Formula; Symmetry; Case; Method; Remark; IP [eV]; measured
rhombohedral InSbSTe2; R3m, no. 160; 2D sheet, 1L; HSEsol; doubtful; 5.76; -
orthorhombic ordered W0.5Mo0.5Se2; Pmma, no. 51; 2D sheet, 1L; PBE+D3(BJ); -; 5.18; -
chalcopyrite copper gallium selenide(110) surface; -; film 3.9 angstroms in thickness; LDA; -; 5.76; -
alpha-SnO; P4/nmm; sheet, 3 layers; PBEsol+D3; -; 4.21; SnO (P4/nmm): ionisation energy = 4.65 eV (film, p-type, measured in air, photoelectron spectroscopy in air)
hexagonal gallium(II) selenide; P-6m2, no. 187; 2D sheet, 2-layer slab; LDA; -; 5.67; GaSe (P-6m2): ionisation energy = 5.4 eV (ultraviolet photoemission in ultrahigh vacuum)
gamma-indium(II) selenide; -; 2D sheet, 1L; HSE06@PBE; -; 6.38; -
gallium(III) phosphide; -; (110)-oriented film, approximately 10 Å thick, with As on the outermost P sites; PBE+D3(BJ); -; 4.79; -
cubic BAs; F-43m; (110) surface, 10.2 Å film; PBE; -; 5.15; -
orthorhombic ordered Zr0.5Ti0.5O2(100) surface; Pmma, no. 51; film 5.8 angstroms in thickness; r²SCAN; -; 6.70; -
monoclinic sodium tetrachlorobismuthate; C2/m, no. 12; 2D sheet, 1L; HSEsol; -; 8.31; -
rhombohedral InScO3(0001) surface; R-3, no. 148; film 19.1 angstroms in thickness; SCAN; -; 6.43; -
Sb4Se3Te3; -; S substituting for Te (site 3 of 3) in a sheet, 1 in 6; LDA; -; 5.22; -